Computed values

ScAgCr2O8 (space group I-4m2), at 5 GPa by r2SCAN → cell volume per atom 11.8 Å^3/atom
Hf2Ti2C3 (space group I4/mmm), on the lattice of Hf2Mo2C3 by r2SCAN → phonon-induced electrical resistivity parallel to the basal plane at 300 K 54.59 μΩ·cm, phonon-limited resistivity along the c axis at 300 K 43.74 μΩ·cm, dimensionless electron–phonon coupling λel-ph 0.353, mean free path le of conduction electrons at 300 K 5.400 nm
Ta5Pt3 (space group Cmmm) by r2SCAN → dimensionless electron–phonon coupling λel-ph 0.742, mean free path le of conduction electrons at 300 K 3.191 nm
AgHg2InSe4 (space group I-42m) by HSE06 → theoretical minimum direct band gap 0.396 eV, directionally averaged hole effective mass (harmonic mean) 0.126 mₑ
paramontroseite VO2 by r2SCAN → a-axis length 9.285 angstrom, length of lattice vector b 2.835 angstrom, c 4.808 angstrom, theoretical density 4.353 g/cm3, average nearest-neighbor distance 1.845 angstrom, shortest center-to-vertex distance in the V coordination polyhedron 1.835 angstrom; vs lab value: a = 9.39, b = 2.93, c = 4.89 Å (diffraction, on the paper's own axes), density 4 g/cm³ (paramontroseite, orthorhombic)
Pd2InF8 (space group C2/m), -1% uniaxial deformation along [010] by r2SCAN → DOS within ~0.4 eV of EF 0.228 states/eV per atom, energy difference ΔE with respect to the unstrained lattice 0.672 meV/atom, uniaxial stress σ (positive in tension) -1.230 GPa
V6WSi (space group Pm-3) by PET-OMat-S (machine-learned potential) (remark: without LO-TO splitting) → ω_max(Γ) 320 cm⁻¹
2H-BaNiO3 (space group P6_3/mmc), under biaxial strain of +0.75% in the (10-10) plane by r2SCAN → lowest zone-center optical phonon frequency (negative if imaginary) 17.30 cm⁻¹, average electronic part of the relative permittivity 5.553, mean long-wavelength refractive index 2.356
CdZn2SeTe2 (space group P3m1) by Stillinger-Weber (force field) → cell volume per atom 28.0 Å^3/atom
InGaAl2Sb3As (space group Cm) by PBEsol → enthalpy of formation -0.16 eV atom⁻¹
Cd5OS4 (space group I-4m2) by OFR2 → cell volume per atom 22.9 Å^3/atom
Fr2MoOI5 (space group I4mm) by TPSS (remark: not the ground state; doubtful: it includes the strain energy of another functional's geometry) → enthalpy of formation -1.14 eV atom⁻¹